TiAu5 in Cmmm was studied in BLYP (remark: doubtful: it includes the strain energy of another functional's geometry), where its formation energy per atom equals -0.10 eV/atom.
Within PBEsol, ordered PbCd0.5Hg0.5S1.5Se0.5 in R3m (SL with (m, n) = (2, 2)) is found to have a calculated electronic band gap of 0.18 eV.
Within PET-OMAD-S (machine-learned potential), ZrTaC2 in P-3m1 (3 + 3 superlattice) is found to have a mean atomic volume of 11.7 Å^3/atom.
Within PET-OMat-S (machine-learned potential), Fe4MnCoPt2 in P-6m2 (SL with (m, n) = (1, 1)) is found to have a modulus of rigidity (Hill average) of 57.40 GPa, an E_VRH of 158.1 GPa, an elastic stiffness constant C11 of 309.4 GPa, an elastic stiffness constant C12 of 187.2 GPa, an elastic stiffness constant C13 of 141.6 GPa and an elastic stiffness constant C33 of 369.2 GPa.
Mg3Cd3SeSTe4 in Cm (1 + 1 superlattice) was studied in r2SCAN, where its conduction-band effective mass equals 0.16 m₀.
CdHgZn4Se2Te4 in C222 (SL with (m, n) = (1, 1)) was studied in HISS, where its calculated electronic band gap equals 0.74 eV.
Within r2SCAN, ordered Si0.5Ge0.5S2 in I-4 (SL with (m, n) = (1, 1)) is found to have a conduction-band effective mass of 0.94 m₀.
ZnSiO3 in R3c was studied in r²SCANh, where its calculated electronic band gap equals 5.54 eV.
LaYAl2O6 in P4/mmm (1 + 1 superlattice) was studied in rSCAN, where its formation energy per atom equals -3.65 eV/atom.
Within SevenNet-l3i5 (machine-learned potential), BaSrPb2Br2 in R3m (1 + 1 superlattice) is found to have a formation energy per atom of -1.30 eV/atom.
Within BEEF-vdW, NbMoIr2Co4 in C2 (SL with (m, n) = (2, 2)) (remark: doubtful) is found to have a formation energy per atom of -0.21 eV/atom.
Within HSEsol, L12 TiAl3 is found to have a mean atomic volume of 15.2 Å^3/atom.
ordered Cs0.5Rb0.5MgSb in P4mm was studied in r2SCAN, where its bulk modulus B0 equals 20 GPa.
ZrGeO4 in Cmmm was studied in r2SCAN, where its directionally averaged hole effective mass (harmonic mean) equals 1.709 m₀.
Within r²SCAN+D3(BJ), PNCl2 in Cmc21 is found to have a conduction-band effective mass of 1.70 m₀.
CoPtNiSi3 in R3m was studied in PBEsol, where its formation energy per atom equals -0.44 eV/atom.
Within LDA, a sheet of Ni2SnTe2 (two monolayers in the same orientation, tellurium above tellurium) is found to have a work function of 5.04 eV.
Within PBEsol, SrAsH in R3m is found to have a mean atomic volume of 21.4 Å^3/atom.
Within r2SCAN, Cu3FeSe2S2 in Cmm2 (SL with (m, n) = (1, 1)) is found to have a mean atomic volume of 20.0 Å^3/atom.
Within SevenNet-l3i5 (machine-learned potential), ordered Mo0.5W0.5Pt2Co in Amm2 (SL with (m, n) = (1, 1)) is found to have a bulk modulus B0 of 243 GPa.
Within PBEsol, LiPdCu6 in P4/nmm (SL with (m, n) = (2, 2)) is found to have a bulk modulus B0 of 138 GPa.
Within PBEsol, NbAsP in Cm is found to have a formation energy per atom of -0.68 eV/atom.
FeIr4ZnGa2 in P4/mmm was studied in r2SCAN, where its bulk modulus B0 equals 250 GPa.
Sr2MnZnO2S2 in P3m1 was studied in PBEsol+DMFT, where its largest long-lived d-shell local moment in the paramagnetic state equals 4.779 μB and its largest instantaneous d-shell magnetic moment equals 4.802 μB.
Within r2SCAN, 2H-GaAs is found to have a directionally averaged hole effective mass (harmonic mean) of 0.142 m₀. Experiment gives GaAs (zinc blende, F-43m) a hole mass of 0.5 m_e.
Within PBEsol, Sr2AlInBi4 in Pmma (2 + 2 superlattice) is found to have a modulus of rigidity (Hill average) of 17.31 GPa, an E_VRH of 45.78 GPa, a Poisson's ratio νH in the Hill approximation of 0.322, a polycrystalline P-wave velocity of 2.838 km s⁻¹, an isotropic aggregate VS of 1.453 km s⁻¹ and an elastic Debye temperature θD of 157.4 K.
Within BEEF-vdW, RhCu4 in I4/m (remark: doubtful: the average over energy may be far from the value at the Fermi level itself, and can even change the other way) is found to have an average DOS within approximately ±0.4 eV of the Fermi level of 0.624 states/eV per atom.
Within PBEsol, Sr6Sn2O in P-3m1 is found to have a formation energy per atom of -1.02 eV/atom.
CdCoNiIn in F-43m was studied in HISS (remark: not the ground state), where its average DOS within approximately ±0.4 eV of the Fermi level equals 0.256 states/eV per atom, its spin polarization near the Fermi level equals -5.43 % and its maximum local spin moment equals 1.907 μB.
PtMg3 in Pm-3m was studied in PET-OMat-S (machine-learned potential), where its formation energy per atom equals -0.47 eV/atom. In the lab, PtMg3 (P63cm) shows a formation enthalpy of -215.6 kJ/mol (powder, 298 K, solution calorimetry).
Within r2SCAN, ordered Ta0.5Nb0.5N in Pmm2 (SL with (m, n) = (2, 2)) is found to have a formation energy per atom of -1.38 eV/atom.
Within rigid-ion Morse (force field), Mg2ZrTiO6 in R3 (1 + 1 superlattice) is found to have a modulus of rigidity (Hill average) of 98.82 GPa, an E_VRH of 253.3 GPa, a frequency of the highest optical mode at Γ in the computed cell of 846.7 cm^-1, a Poisson's ratio νH in the Hill approximation of 0.282, a polycrystalline P-wave velocity of 8.713 km s⁻¹ and an isotropic aggregate VS of 4.803 km s⁻¹.